## trigonal PtS<sub>6</sub>Sn<sub>2</sub> (P-3m1, no. 164)
vdW-DF-C09 results
remark: doubtful: it relaxed to a cell whose proportions differ from the given one's by over 8%
ΔE<sub>f</sub>: -0.67 eV atom⁻¹

## orthorhombic CsF<sub>5</sub>KMoO (Imm2, no. 44), (010) biaxial strain, ε = -2%
DFT-r2SCAN results
atomic volume: 18.9 Å³ per atom

## C4H6AuF6N2P (Pa-3), -1% uniaxial strain along [110]
rVV10 results
remark: doubtful: the cell may not be fully relaxed
calculated lowest direct bandgap: 4.426 eV

## orthorhombic CTi (Cmmm, no. 65)
SCAN+rVV10 results
atomic volume: 10.6 Å³ per atom
experiment: CTi (Fm-3m): volume 10.13 Å³/atom (diffraction)